Calculated properties

Q: What does PBE+D3 give for CaGeMg (F-43m, No. 216)?
A: The elastic constant C44 is 22.51 GPa, the Poisson's ratio (Hill average) is 0.214, the longitudinal speed of sound in a polycrystal is 5.096 km/s, the transverse speed of sound in a polycrystal is 3.073 km/s and the elastic Debye temperature is 343.6 K.

Q: What does BLYP give for ordered ZrGe0.5Si0.5S (P-4m2, No. 115) (remark: doubtful)?
A: The elastic constant C44 is 66.55 GPa, the Poisson's ratio (Hill average) is 0.228, the longitudinal speed of sound in a polycrystal is 6.224 km/s, the transverse speed of sound in a polycrystal is 3.695 km/s and the elastic Debye temperature is 460.2 K.

Q: What does GFN1-xTB (tight binding) give for WZ aluminum arsenide (on the lattice of GaAs)?
A: The elastic constant C44 is 20.32 GPa.

Task: estimate the MACE-MPA-0 (machine-learned potential) result for Ag3Zn3Ga2 (P-6m2).
Answer: elastic constant C44 20.50 GPa

Experiment gives MgSiN2 (Pna21) a Poisson's ratio of 0.237 (ceramic), a longitudinal speed of sound of 10.33 km/s (polycrystal), a transverse speed of sound of 5.99 km/s (polycrystal) and a Debye temperature of 900 K (polycrystal, from elastic constants).
Task: estimate the PET-OMat-S (machine-learned potential) result for magnesium silicon nitride (P3m1, No. 156).
Answer: elastic constant C44 65.20 GPa, Poisson's ratio (Hill average) 0.255, longitudinal speed of sound in a polycrystal 9.268 km/s, transverse speed of sound in a polycrystal 5.317 km/s and elastic Debye temperature 788.3 K

Q: What does MACE-MPA-0 (machine-learned potential) give for AlC4SiTa6 (P-6m2, No. 187)?
A: The elastic constant C44 is 170.6 GPa.

Task: estimate the PBE result for CGe2Si2Sn (P3m1, No. 156).
Answer: elastic constant C44 33.62 GPa

Q: What does MACE-MPA-0 (machine-learned potential) give for ordered Sn0.5Ge0.25Si0.25O2 (I-4, No. 82)?
A: The elastic constant C44 is 27.34 GPa, the Poisson's ratio (Hill average) is 0.382, the longitudinal speed of sound in a polycrystal is 6.431 km/s, the transverse speed of sound in a polycrystal is 2.807 km/s and the elastic Debye temperature is 432.2 K.

Q: What does MACE-MPA-0 (machine-learned potential) give for Li4SrSe2I2 (P4/mmm)?
A: The elastic constant C44 is 7.49 GPa, the Poisson's ratio (Hill average) is 0.309, the longitudinal speed of sound in a polycrystal is 3.329 km/s, the transverse speed of sound in a polycrystal is 1.750 km/s and the elastic Debye temperature is 189.7 K.

Q: What does SevenNet-0 (machine-learned potential) give for CHf5N4 (R-3m, No. 166)?
A: The elastic constant C44 is 122.8 GPa, the Poisson's ratio (Hill average) is 0.328, the longitudinal speed of sound in a polycrystal is 5.493 km/s, the transverse speed of sound in a polycrystal is 2.779 km/s and the elastic Debye temperature is 406.8 K.

Q: What does MACE-MPA-0 (machine-learned potential) give for HgMg3O6Zn2 (P3m1, No. 156)?
A: The elastic constant C44 is 21.42 GPa.

Q: What does SevenNet-0 (machine-learned potential) give for FeNiTi2O6 (R3)?
A: The elastic constant C44 is 15.20 GPa, the Poisson's ratio (Hill average) is 0.403, the longitudinal speed of sound in a polycrystal is 5.919 km/s, the transverse speed of sound in a polycrystal is 2.390 km/s and the elastic Debye temperature is 366.3 K.